Calculated properties

Pb2TeS [P4/mmm, #123] | LDA+SOC | calculated VBM–CBM gap: 0.00 eV
cubic strontium difluoride, (110)-plane biaxial strain: +2.4% | PBE+D3(BJ) | volume per atom: 17.2 Å^3/atom [experimental value: unstrained SrF2 (Fm-3m): volume 16.26 Å³/atom (diffraction)]
SnSSe, sheet, strained +1.2% along both in-plane axes | PBE+D3(BJ) (remark: doubtful) | VBM depth below vacuum: 6.10 eV
zinc blende gallium monoarsenide [F-43m, #216], +1.6% strain along [110], no Poisson relaxation | PBE+D3(BJ) (remark: without LO-TO splitting) | maximum zone-center phonon frequency (no LO-TO splitting): 265 1/cm [experimental value: unstrained GaAs (F-43m): highest zone-centre phonon 267.5 cm⁻¹ (zone-centre TO phonon)]
AuSbSe2 [R3m, #160] | MACE-MPA-0 (machine-learned potential) | volume per atom: 26.9 Å^3/atom
willemite-II Si3N4 [I-43d], -4.5% biaxial strain in the (110) plane | GGA-PBEsol (remark: doubtful) | hole effective mass mh* harmonically averaged over directions: 1.185 m0
Sr2HfTiO6 [Pmm2] | rSCAN | me*: 1.35 m0
Ti4WC5 [R-3m, #166] | GGA-PBEsol | density of electronic states g(E) within roughly 0.2 eV on either side of the Fermi level: 0.252 states/eV per atom
Ge3Si3N8 [Pm] | DFT-LDA | hole effective mass mh* harmonically averaged over directions: 1.224 m0
Ga5AlN6 [P3m1] | SevenNet-l3i5 (machine-learned potential) | ΔEf: -0.66 eV/atom
NaLaHf2O6 [Amm2] | GGA-PBE | volume per atom: 13.9 Å^3/atom
HfPtS4 [P2/m, #10] | rev-vdW-DF2 | calculated VBM–CBM gap: 0.71 eV
MnCo3 [P4/mmm], +1% biaxial strain in the (001) plane | GGA-PBEsol | strain component in the direction normal to (001): -1.251 %
LiInS2 [P3m1] | GGA-PBEsol | volume per atom: 22.4 Å^3/atom [experimental value: LiInS2 (Pna21): volume 22.43 Å³/atom (diffraction)]
CoNi3GeSi3 [Pm, #6], (001)-plane biaxial strain: -1% | r²SCAN (remark: doubtful: the average over energy may be far from the value at the Fermi level itself, and can even change the other way) | density of electronic states g(E) within roughly 0.2 eV on either side of the Fermi level: 0.260 states/eV per atom
InAl4GaN6 [P3m1, #156], (10-10)-plane biaxial strain: +2% | PET-OMAD-S (machine-learned potential) | elastic strain energy: 9.817 meV per atom | mean in-plane stress (negative in compression): 6.807 GPa